Simulation summary

compound; symmetry; theory; result; experiment
Ag2SnP2; P-3m1; r²SCAN; "unit-cell edge length a 3.979 Å; c 7.150 Å; ρ 6.715 g/cc; average nearest-neighbor distance ⟨dNN⟩ 2.643 Å; P–neighbour distance averaged over the 7 closest atoms 2.708 Å"; -
rock-salt cadmium sulfide; -; r²SCAN; "unit-cell edge length a 5.460 Å; ρ 5.897 g/cc; average nearest-neighbor distance ⟨dNN⟩ 2.730 Å; Cd–neighbour distance averaged over the 6 closest atoms 2.730 Å"; "a = 5.464 Å (powder); CdS (phase not stated): density = 4.82 g/cm³ (single crystal, hexagonal, class 6mm)"